Calculated properties

With DFT (PBEsol), we obtain for a two-dimensional crystal of SnSe (tin selenide) (using the GeSe cell parameters) an electron affinity of 3.21 eV.
With PBE+D3(BJ), we obtain for Ga₂TeSe in P3̄m1, No. 164 (+1.5% strain along [11̄00], no Poisson relaxation) a calculated band gap of 0.30 eV. In the lab, GaTe0.5Se0.5 (alloy, monoclinic, C2/m) shows a band gap of 1.8 eV (nanostructure, photoluminescence).